DFT results

r2SCAN+D3(BJ) run on AlIn2N3 [Cmc21, orthorhombic], (100) biaxial strain, ε = +2.25% finished: calculated band gap = 0.79 eV
HSE06@PBE run on HfZrS3Se [P3m1], +1% uniaxial strain along [0001] finished: calculated band gap = 1.22 eV
PBE run on ScHfNi4 [F-43m] finished: calculated band gap = 0.00 eV
r2SCAN run on Heusler InAg2Li, +1% [111] uniaxial strain finished: calculated band gap = 0.00 eV
GW (G0W0 from PBE) run on AlSb [F-43m], -0.8% biaxial strain in the (001) plane finished: calculated band gap = 1.67 eV [experimental value: unstrained AlSb (F-43m): band gap 1.68 eV (27 K)]
r2SCAN run on In6N5P [P3m1, trigonal], (0001) biaxial strain, ε = +0.8% finished: calculated band gap = 0.00 eV
HSE06 run on MgGeN2 [P3m1, trigonal] finished: calculated band gap = 1.27 eV [experimental value: MgGeN2 (Pna21): band gap 4.28 eV (film, optical transmittance)]
HSEsol run on monoclinic NiP2, +1.6% biaxial strain parallel to (100), zero out-of-plane strain (remark: doubtful: the k-points may have missed a band edge, or a crossing of bands) finished: calculated band gap = 1.22 eV [experimental value: unstrained NiP2 (monoclinic, C2/c): band gap 0.5 eV (polycrystal, thermal gap, extrapolated to 0 K, resistivity versus temperature)]
PBEsol run on FePtNi2 [Pmma], -1.2% uniaxial strain along [100] finished: calculated band gap = 0.00 eV
LDA run on PtWTi2Si4 [Pm, monoclinic], under 4 GPa finished: calculated band gap = 0.00 eV
PBEsol run on SnGeO4 [P321, trigonal], under 1 GPa finished: calculated band gap = 2.21 eV
HSE06@PBE run on fluorite-type SiO2 finished: calculated band gap = 3.62 eV [experimental value: SiO2 (amorphous, fused silica): band gap 8.9 eV]
PBE run on W2ZnMgO8 [P2, monoclinic] finished: calculated band gap = 3.06 eV
HSE06 run on Mg2PCl [P3m1, trigonal] finished: calculated band gap = 2.58 eV
GW (G0W0 from PBE) run on Al2PAs [R3m, rhombohedral], (0001) biaxial strain, ε = +2.4% finished: calculated band gap = 2.00 eV
LDA run on WTaS2Se2 [P3m1, trigonal], (0001) biaxial strain, ε = -4.5% finished: calculated band gap = 0.00 eV